Calculated properties

formula & symmetry & case & measured & method & remark & result \\
\hline
rutile-type zirconium oxide (100) surface & - & 9.7 Å thin film & - & r2SCAN meta-GGA & - & average nearest-neighbor distance 2.015 Å; separation of the film's two opposite outermost atomic planes 9.276 Å; separation of the closest pair of atoms 1.991 Å \\
LiSiNO & Pca21 & (100) surface, 7.8 Å film & - & rev-vdW-DF2 & - & conduction band minimum below the vacuum level 2.74 eV \\
Sc$_5$InN$_6$ (010) surface & Cmmm & 13.7 Å thin film & - & DFT (PBE) & - & conduction band minimum below the vacuum level 3.54 eV \\
Al$_2$Cu (100) surface & C2/m & 11.9 Å thin film & - & EAM (force field) & - & surface energy 1.38 J/m^2 \\
NbCu & P6$_3$/mmc & - & - & DFT (PBEsol) & doubtful & density of electronic states g(E) within roughly 0.2 eV on either side of the Fermi level 0.603 states/eV per atom; average v$_F$ 2.844 10⁵ m/s \\
CoAg (11$\bar{2}$0) surface & P$\bar{6}$m2 & 9.3 Å thin film & - & MACE-MPA-0 (machine-learned potential) & - & surface energy 0.70 J/m^2 \\
KF & Fm-3m & - & formation enthalpy = -562.6 kJ/mol (298 K) & DFT (PBEsol) & - & formation enthalpy -2.72 eV atom⁻¹ \\
CsK$_3$Cl$_2$I$_2$ & I4/mmm & - & - & r2SCAN meta-GGA & doubtful & directional harmonic mean hole mass ⟨1/m$_h$*⟩⁻¹ 1.301 mₑ \\
TeSO$_6$ & R$\bar{3}$ & point defect V$_{Te}$[0], 32-atom host supercell, chemical potentials taken from the elemental phases & - & DFT (PBEsol) & doubtful & E$_{form}$ 9.29 eV \\
K$_2$AgAs & Cmcm & point defect Cs$_{K}$, 1 out of 16 & - & HSE06@PBE & - & theoretical largest E$_g$ near the Fermi energy 1.668 eV; theoretical energy of the lowest unoccupied state relative to the highest occupied state 1.668 eV \\
MnVO4 & P21/c & (001) surface, 7.3 Å film & - & DFT (PBE) & - & conduction band minimum below the vacuum level 5.84 eV \\
WCrGe$_2$Si$_2$ & Amm2 & point defect Ni$_{Si}$ (next to 3 Cr, 5 Ge and 2 W), 1 out of 12 & - & r2SCAN+rVV10 & - & density of electronic states g(E) within roughly 0.4 eV on either side of the Fermi level 0.297 states/eV per atom; spin polarization near the Fermi level -44.82 %; highest spin moment of any atom 0.884 μB \\
ScGe$_2$SbTe$_5$ & P3m1 & - & - & r2SCAN0 & - & theoretical largest E$_g$ near the Fermi energy 1.310 eV; theoretical energy of the lowest unoccupied state relative to the highest occupied state 1.310 eV \\
monoclinic In4TeSeS2 & Cm, #8 & - & - & DFT-LDA & doubtful: the gap is so narrow that the bands may be inverted & effective mass of electrons 0.07 mₑ \\
WMoSSe$_3$ & Cm & - & - & r2SCAN+rVV10 & doubtful & effective mass of electrons 0.55 mₑ \\
WMoSe$_3$Te & P3m1 & point defect Fe$_{Mo}$ (next to 6 Se), 1 out of 6 & - & rev-vdW-DF2 & - & length of lattice vector a 3.362 Å; unit-cell edge length c 26.48 Å; average distance from the dopant site to its 6 nearest neighbors 2.451 Å; relative change in volume per atom -0.371 % \\
ordered TiSi$_{0.5}$Ge$_{0.5}$ & Pmmm & point defect Ga$_{Ge}$, ε$_{biaxial}$ = -1.2%, strain plane (100) in the ordered-cell basis, doping level 1/8 & - & PW91 & doubtful: it includes the strain energy of another functional's geometry & substitution energy E$_{sub}$ 0.06 eV \\
galena (lead sulphide) & - & - & volume = 25.86 Å³/atom (120 K, diffraction) & DFT (PBE) & - & volume 27.4 Å3/atom \\
TaMo$_2$Cu$_2$Al$_6$ & Cm & point defect Cu$_{Al}$[0] (next to 5 Al, 3 Cu, 2 Mo and 2 Ta), 33-atom supercell & - & DFT (PBE) & - & density of electronic states g(E) within roughly 0.4 eV on either side of the Fermi level 0.506 states/eV per atom \\
ZrN (zirconium mononitride) & P6$_3$/mmc & - & - & DFT-LDA & doubtful & average v$_F$ 4.864 10⁵ m/s \\
TiMoSi$_4$ & F222 & - & - & DFT (PBEsol) & - & density of electronic states g(E) within roughly 0.4 eV on either side of the Fermi level 0.372 states/eV per atom \\
TiSiO$_4$ (titanium orthosilicate) & F$\bar{4}$3m & point defect V$_{Ti}$[0], 24-atom supercell & - & DFT (PBEsol) & - & average outward displacement of the defect's nearest neighbors 0.131 Å; maximum host-atom displacement 0.727 Å \\
MnS$_2$ (manganese disulfide) & Pa$\bar{3}$ & (001) facet, 11.0 Å thin film & - & DFT (PBE) & - & surface energy 0.80 J/m^2 \\
CrGeTe$_2$ (001) surface & Pnnm & 8.2 Å thin film & - & vdW-DF-cx & - & theoretical E$_{gap}$ 0.00 eV \\